- ZnRhLa in #189: MS2 theoretical E_gap 0.00 eV
- MoVB3 in #38, Amm2 order with 56% unlike pairs: DFT-PBEsol theoretical E_gap 0.00 eV
- B11 AuTi in #129, +3% biaxial strain in the (110) plane: HSE12 theoretical E_gap 0.00 eV
- TaV5 in #189: HSE12s+SOC theoretical E_gap 0.00 eV
- α-PbO2 in Pbcn, at 4 GPa: EV93 theoretical E_gap 0.00 eV [experimental value: PbO2 (β, P42/mnm) at ambient pressure: optical gap 1.7 eV]
- ordered PbSe0.5Te0.5 in #227: hybrid DFT (HSE06) theoretical E_gap 1.01 eV [experimental value: PbSe0.5Te0.5 (alloy, Fm-3m): band gap 0.3 eV (300 K, optical gap)]
- PdPtRhW in #99: DFT (r2SCAN) theoretical E_gap 0.00 eV
- ordered Mg0.25Cd0.25Hg0.5Te in #121: B3LYP theoretical E_gap 1.11 eV
- F in #87: HSE06+D3 theoretical E_gap 6.59 eV
- MgAg2C2O6 in #148: DFT-PBEsol theoretical E_gap 1.30 eV
- AuNi2Zn9 in #123: hybrid DFT (HSE06) theoretical E_gap 0.00 eV
- Sn5Ba3 in #63, +3% biaxial strain in the (001) plane: SG4 theoretical E_gap 0.00 eV